Simulation summary

Task: estimate the r²SCAN result for trigonal BaSi2 (P-3m1) (-0.75% biaxial strain in the (0001) plane).
Answer: resistivity from phonons at 300 K (in the basal plane) 27.44 μΩ cm, resistivity from phonons at 300 K (along c) 45.62 μΩ cm, electron-phonon coupling constant λ 0.337 and electrons' mean free path at 300 K 9.389 nm

Task: estimate the r²SCAN result for tetragonal SrCu2 (I4_1/amd).
Answer: resistivity from phonons at 300 K (in the basal plane) 17.48 μΩ cm, resistivity from phonons at 300 K (along c) 8.674 μΩ cm, electron-phonon coupling constant λ 0.215 and electrons' mean free path at 300 K 14.84 nm

Task: estimate the r²SCAN result for tetragonal Sr2Pd (I4/mmm).
Answer: resistivity from phonons at 300 K (in the basal plane) 24.71 μΩ cm, resistivity from phonons at 300 K (along c) 13.97 μΩ cm, electron-phonon coupling constant λ 0.269 and electrons' mean free path at 300 K 18.30 nm

Q: What does PBEsol give for tetragonal Y2HfNbSi2 (P-4m2) (in the Y2TaNbSi2 lattice)?
A: The resistivity from phonons at 300 K (in the basal plane) is 60.83 μΩ cm, the resistivity from phonons at 300 K (along c) is 103.4 μΩ cm, the electron-phonon coupling constant λ is 0.455 and the electrons' mean free path at 300 K is 2.843 nm.

Task: estimate the PBEsol result for cubic niobium monoxide (Pm-3m) (uniaxial strain ε = -1% along [111]).
Answer: resistivity from phonons at 300 K (in the basal plane) 14.55 μΩ cm, resistivity from phonons at 300 K (along c) 14.39 μΩ cm, electron-phonon coupling constant λ 0.465 and electrons' mean free path at 300 K 9.204 nm
Experiment gives unstrained NbO (Pm-3m) a resistivity of 21 μΩ cm (295 K).

Q: What does r²SCAN give for tetragonal ordered Ta2Al0.5Ga0.5 (I422) (remark: doubtful)?
A: The resistivity from phonons at 300 K (in the basal plane) is 67.57 μΩ cm, the resistivity from phonons at 300 K (along c) is 42.49 μΩ cm, the electron-phonon coupling constant λ is 0.698 and the electrons' mean free path at 300 K is 2.970 nm.

Task: estimate the r²SCAN result for In2Pd3Zn (P4/mmm).
Answer: resistivity from phonons at 300 K (in the basal plane) 10.32 μΩ cm, resistivity from phonons at 300 K (along c) 11.15 μΩ cm, electron-phonon coupling constant λ 0.459 and electrons' mean free path at 300 K 11.16 nm

Task: estimate the r²SCAN result for tetragonal NiCuIn4 (P4/mmm).
Answer: resistivity from phonons at 300 K (in the basal plane) 5.076 μΩ cm, resistivity from phonons at 300 K (along c) 5.774 μΩ cm, electron-phonon coupling constant λ 0.275 and electrons' mean free path at 300 K 19.35 nm

Task: estimate the PBEsol result for tetragonal In3N2As (I-4m2) (remark: doubtful).
Answer: resistivity from phonons at 300 K (in the basal plane) 113.9 μΩ cm, resistivity from phonons at 300 K (along c) 201.0 μΩ cm, electron-phonon coupling constant λ 0.352 and electrons' mean free path at 300 K 7.938 nm

Task: estimate the PBEsol result for hexagonal Ti4Zn3 (P6/mmm) (remark: doubtful).
Answer: resistivity from phonons at 300 K (in the basal plane) 53.19 μΩ cm, resistivity from phonons at 300 K (along c) 45.94 μΩ cm, electron-phonon coupling constant λ 0.719 and electrons' mean free path at 300 K 1.963 nm

Q: What does PBEsol give for tetragonal SrAl (I4/mmm)?
A: The resistivity from phonons at 300 K (in the basal plane) is 138.1 μΩ cm, the resistivity from phonons at 300 K (along c) is 43.24 μΩ cm, the electron-phonon coupling constant λ is 0.607 and the electrons' mean free path at 300 K is 2.949 nm.

Task: estimate the r²SCAN result for rhombohedral BaCaPtAl (R3m).
Answer: resistivity from phonons at 300 K (in the basal plane) 63.24 μΩ cm, resistivity from phonons at 300 K (along c) 132.9 μΩ cm, electron-phonon coupling constant λ 0.815 and electrons' mean free path at 300 K 2.799 nm

Q: What does PBEsol give for tetragonal Ti2CN (I4_1/amd)?
A: The resistivity from phonons at 300 K (in the basal plane) is 11.77 μΩ cm, the resistivity from phonons at 300 K (along c) is 18.67 μΩ cm, the electron-phonon coupling constant λ is 0.393 and the electrons' mean free path at 300 K is 7.842 nm.

Task: estimate the PBEsol result for tetragonal AlZr3Ti2 (P4/mmm) (remark: doubtful).
Answer: resistivity from phonons at 300 K (in the basal plane) 67.67 μΩ cm, resistivity from phonons at 300 K (along c) 135.0 μΩ cm, electron-phonon coupling constant λ 1.309 and electrons' mean free path at 300 K 1.356 nm

Task: estimate the r²SCAN result for hexagonal NbIrP (P-62m) (in the ZrIrP lattice) (remark: doubtful).
Answer: resistivity from phonons at 300 K (in the basal plane) 272.3 μΩ cm, resistivity from phonons at 300 K (along c) 163.7 μΩ cm, electron-phonon coupling constant λ 0.837 and electrons' mean free path at 300 K 1.770 nm

Q: What does r²SCAN give for trigonal Ag5Cu (P-3m1)?
A: The resistivity from phonons at 300 K (in the basal plane) is 2.912 μΩ cm, the resistivity from phonons at 300 K (along c) is 3.194 μΩ cm, the electron-phonon coupling constant λ is 0.233 and the electrons' mean free path at 300 K is 30.28 nm.

Q: What does PBEsol give for trigonal TaNb2Ti2N5 (P3m1) (in the TaNb2V2N5 lattice)?
A: The resistivity from phonons at 300 K (in the basal plane) is 20.75 μΩ cm, the resistivity from phonons at 300 K (along c) is 115.2 μΩ cm, the electron-phonon coupling constant λ is 0.300 and the electrons' mean free path at 300 K is 6.622 nm.

Task: estimate the r²SCAN result for NbSiSb (P4/nmm).
Answer: resistivity from phonons at 300 K (in the basal plane) 17.70 μΩ cm, resistivity from phonons at 300 K (along c) 23.15 μΩ cm, electron-phonon coupling constant λ 0.096 and electrons' mean free path at 300 K 24.30 nm

Q: What does PBEsol give for hexagonal MoRuP (P-62m) (remark: doubtful)?
A: The resistivity from phonons at 300 K (in the basal plane) is 112.0 μΩ cm, the resistivity from phonons at 300 K (along c) is 111.8 μΩ cm, the electron-phonon coupling constant λ is 0.949 and the electrons' mean free path at 300 K is 1.439 nm.

Q: What does r²SCAN give for tetragonal Zr2MoRh (P4/mmm) (in the Zr2MoAg lattice)?
A: The resistivity from phonons at 300 K (in the basal plane) is 33.23 μΩ cm, the resistivity from phonons at 300 K (along c) is 35.09 μΩ cm, the electron-phonon coupling constant λ is 0.566 and the electrons' mean free path at 300 K is 4.708 nm.

Task: estimate the PBEsol result for PtPd (P63/mmc).
Answer: resistivity from phonons at 300 K (in the basal plane) 12.47 μΩ cm, resistivity from phonons at 300 K (along c) 22.46 μΩ cm, electron-phonon coupling constant λ 0.465 and electrons' mean free path at 300 K 4.112 nm

Task: estimate the r²SCAN result for hexagonal TaTiSi (P-62m) (in the ZrTiSi lattice) (remark: doubtful).
Answer: resistivity from phonons at 300 K (in the basal plane) 152.4 μΩ cm, resistivity from phonons at 300 K (along c) 215.8 μΩ cm, electron-phonon coupling constant λ 0.509 and electrons' mean free path at 300 K 1.878 nm

Task: estimate the r²SCAN result for Ti2LiSb3 (P-4m2).
Answer: resistivity from phonons at 300 K (in the basal plane) 75.67 μΩ cm, resistivity from phonons at 300 K (along c) 167.7 μΩ cm, electron-phonon coupling constant λ 0.435 and electrons' mean free path at 300 K 3.430 nm

Q: What does r²SCAN give for Ti5TaAl2C4 (P3m1)?
A: The resistivity from phonons at 300 K (in the basal plane) is 26.81 μΩ cm, the resistivity from phonons at 300 K (along c) is 103.1 μΩ cm, the electron-phonon coupling constant λ is 0.271 and the electrons' mean free path at 300 K is 7.529 nm.

Q: What does r²SCAN give for ZnAg (P-3m1)?
A: The resistivity from phonons at 300 K (in the basal plane) is 6.766 μΩ cm, the resistivity from phonons at 300 K (along c) is 4.611 μΩ cm, the electron-phonon coupling constant λ is 0.358 and the electrons' mean free path at 300 K is 17.97 nm.
In the lab, ZnAg (phase not stated) shows a resistivity of 6.2 μΩ cm (298 K).

Q: What does r²SCAN give for tetragonal Cu3GaS4 (I-42m)?
A: The resistivity from phonons at 300 K (in the basal plane) is 28.29 μΩ cm, the resistivity from phonons at 300 K (along c) is 28.03 μΩ cm, the electron-phonon coupling constant λ is 0.356 and the electrons' mean free path at 300 K is 6.250 nm.

Task: estimate the r²SCAN result for trigonal Zr2TiHfN4 (P3m1).
Answer: resistivity from phonons at 300 K (in the basal plane) 39.16 μΩ cm, resistivity from phonons at 300 K (along c) 13.36 μΩ cm, electron-phonon coupling constant λ 0.439 and electrons' mean free path at 300 K 6.869 nm

Q: What does r²SCAN give for trigonal Pd2AgSn2 (P-3m1)?
A: The resistivity from phonons at 300 K (in the basal plane) is 10.28 μΩ cm, the resistivity from phonons at 300 K (along c) is 10.98 μΩ cm, the electron-phonon coupling constant λ is 0.284 and the electrons' mean free path at 300 K is 14.99 nm.

Q: What does PBEsol give for hexagonal HfOsP (P-62m) (in the TiOsP lattice)?
A: The resistivity from phonons at 300 K (in the basal plane) is 251.0 μΩ cm, the resistivity from phonons at 300 K (along c) is 51.63 μΩ cm, the electron-phonon coupling constant λ is 1.273 and the electrons' mean free path at 300 K is 1.610 nm.

Task: estimate the r²SCAN result for tetragonal CaLuRh2 (P4/mmm).
Answer: resistivity from phonons at 300 K (in the basal plane) 3.173 μΩ cm, resistivity from phonons at 300 K (along c) 3.311 μΩ cm, electron-phonon coupling constant λ 0.089 and electrons' mean free path at 300 K 43.57 nm

Task: estimate the r²SCAN result for TiP-type zirconium monoarsenide (under 5 GPa pressure).
Answer: resistivity from phonons at 300 K (in the basal plane) 27.73 μΩ cm, resistivity from phonons at 300 K (along c) 44.36 μΩ cm, electron-phonon coupling constant λ 0.227 and electrons' mean free path at 300 K 8.893 nm
Experimentally, ZrAs (P63/mmc) at ambient pressure has a resistivity of 393 μΩ cm (powder, 300 K, four-lead).

Task: estimate the PBEsol result for hexagonal Nb2SiC (P6_3/mmc) (in the Nb2GaC lattice).
Answer: resistivity from phonons at 300 K (in the basal plane) 17.80 μΩ cm, resistivity from phonons at 300 K (along c) 33.53 μΩ cm, electron-phonon coupling constant λ 0.631 and electrons' mean free path at 300 K 4.894 nm